Compound  Symmetry  System  Functional  Remark  Result  measured
face-centered cubic platinum  -  -  DFT (LDA)  -  near-Fermi-level density of states (DOS, window half-width ≈ 0.2 eV) 1.741 states/eV per atom; Fermi velocity averaged over the Fermi surface 4.476 10⁵ m/s  -
SnZnTe2 (tin zinc telluride)  -  sheet, +1.5% biaxial strain in its plane  DFT (PBEsol)  -  hole effective mass m_h* harmonically averaged over directions 0.788 m_0; strain energy per atom 3.023 meV per atom; mean in-plane 2D stress (positive = tensile) 0.906 N/m  -
CdZnGa4O8 (cadmium zinc gallium oxide)  F-43m  +3% uniaxial strain along [001]  PET-OMAD-S (machine-learned potential)  -  atomic volume 11.0 Å³ per atom  -
ScGa2AlO6 (scandium gallium aluminum oxide)  R3  +1.2% uniaxial strain along [0001]  GLLB-SC  -  average electron effective mass 0.42 m_0  -
NbO6Pb2Sb  Amm2  +2.4% biaxial strain in the (001) plane  HSE06@PBE  -  calculated band-gap energy 1.44 eV  -
Ga2In3N6Sb  P3m1  -  PET-OMAD-S (machine-learned potential)  -  minimum optical phonon frequency ω_min at the Γ point (imaginary modes negative) -31.69 cm-1  -
NbWS3Se  P3m1  +2% uniaxial strain along [11-20]  PBE+D3(BJ)  -  near-Fermi-level density of states (DOS, window half-width ≈ 0.2 eV) 0.456 states/eV per atom; strain energy per atom 4.059 meV per atom; stress along the uniaxial loading direction (positive for tension) 3.396 GPa  -
cubic BaSnO3  Pm-3m  -  GW (G0W0 from PBE)  -  calculated smallest direct gap 2.603 eV  smallest direct gap 3.1 eV (cubic perovskite, single crystal, optical transmission)
K2TaNbO6 (potassium tantalum niobium oxide)  Pm  -1.5% biaxial strain in the (001) plane  PET-MAD-S 1.6 (machine-learned potential)  without LO-TO splitting  maximum zone-center phonon frequency (no LO-TO splitting) 797 cm-1  -
Al3B5P8  P3m1  -  PET-OMAD-S (machine-learned potential)  doubtful: it includes the strain energy of another functional's geometry  formation energy 0.04 eV/atom  -
TaNbNi2Al4  Cm  at 10 GPa  RPBE  -  atomic volume 14.1 Å³ per atom  -
GeCSi6  Cm  -  DFT (r2SCAN)  -  near-Fermi-level density of states (DOS, window half-width ≈ 0.2 eV) 0.071 states/eV per atom  -